DFT results

r2SCAN+rVV10 predicts that Al1 O6 Sb1 Si1 [No. 150] has a computed least direct gap of 3.13 eV.
HSE06 predicts that Ba2 O1 Te1 [No. 129] has a computed least direct gap of 2.61 eV. When Ba2 O1 Te1 (P4/nmm) is measured, the optical gap is 2.93 eV (for light polarised perpendicular to c, at an unstated temperature, by optical absorption, on a thin flake of a single crystal).
HSE06 gives Rb3Mg4Ga4NOF24 [Cm] a computed least direct gap of 4.09 eV and a computed band gap with spin-orbit coupling of 4.09 eV.
HSE06 gives Al1 O4 Os1 [No. 2] a computed least direct gap of 1.78 eV.
HSE06 gives chalcopyrite ZnGeSb₂ a computed least direct gap of 0.59 eV and a computed band gap with spin-orbit coupling of 0.37 eV.
HSE06 gives Cd4 O9 Ta2 [No. 165] a computed least direct gap of 3.94 eV.
HSE06 gives Hf1 S2 Se2 Zr1 [No. 10] a computed least direct gap of 1.36 eV and a computed band gap with spin-orbit coupling of 1.03 eV.
HSE06 gives Cs3Eu2Cl9 [P-3m1] a computed least direct gap of 2.25 eV.
HSE06 predicts that Br4 K1 Tl1 [No. 52] has a computed least direct gap of 3.13 eV, a density of 3.98 g/cm³ and an energy above competing phases of -46 meV/atom.
HSE06 gives tetragonal Lu₂Ge₂O₇ a computed least direct gap of 5.56 eV and a computed band gap with spin-orbit coupling of 5.56 eV.
HSE06 gives Ba1 O9 Sr2 Tc3 [No. 139] a computed least direct gap of 2.88 eV, a density of 6.62 g/cm³ and an energy above competing phases of 9 meV/atom.
r2SCAN predicts that CuGaMoO5 [P-1] has a computed least direct gap of 0.90 eV.
r2SCAN+U predicts that SrMgHf2O6 [P42/nmc] (no spin) has a computed least direct gap of 4.94 eV.
HSE06 gives Al2 La2 O9 Sr1 Ti1 [No. 139] a computed least direct gap of 4.53 eV, a density of 6.08 g/cm³ and an energy above competing phases of 11 meV/atom.
r2SCAN+U gives BaLaFeMoO6 [P-42c] a computed least direct gap of 0.63 eV.
r2SCAN+U+rVV10 predicts that CoMoF6 [R-3] has a computed least direct gap of 1.57 eV.
HSE06 predicts that Au2 Ge1 P2 Si1 [No. 1] has a computed least direct gap of 1.01 eV.
r2SCAN+rVV10 predicts that Ni1 P2 Se7 [No. 2] has a computed least direct gap of 0.54 eV.
r2SCAN+rVV10 predicts that N2 O7 Ti1 [No. 5] has a computed least direct gap of 3.59 eV.
r2SCAN+U gives Ga1 In1 O6 V2 [No. 2] a computed least direct gap of 1.19 eV.
r2SCAN+U predicts that Co1 O4 Pd1 Sr2 [No. 6] has a computed least direct gap of 0.86 eV.
HSE06 gives Ca5V3O13 [P63/m] a computed least direct gap of 3.45 eV.
HSE06 predicts that Mg5Be7As8 [P21/m] has a computed least direct gap of 1.73 eV.
HSE06 predicts that Cr1 F6 Xe1 [No. 14] has a computed least direct gap of 3.47 eV.
HSE06 gives Al2 As1 Bi1 [No. 122] a computed least direct gap of 1.40 eV.
HSE06 gives Bi8 Na19 O40 Sm13 [No. 1] (remark: 4f levels left out) a computed least direct gap of 1.73 eV and a computed band gap with spin-orbit coupling of 1.40 eV.
HSE06 gives Ge1 Mn1 O4 [No. 109] a computed least direct gap of 2.83 eV.
HSE06 gives Al1 N4 Nb2 Sc1 [No. 164] a computed least direct gap of 1.01 eV.
r2SCAN+rVV10 predicts that Mg2 Se5 W1 [No. 3] has a computed least direct gap of 1.43 eV.
r2SCAN gives Sr2Co2ScN3 [Cmc21] a computed least direct gap of 0.57 eV.
HSE06 gives B6 Ba1 [No. 221] a computed least direct gap of 0.39 eV.
r2SCAN+U+rVV10 gives Co1 F4 Sn1 [No. 2] a computed least direct gap of 3.43 eV.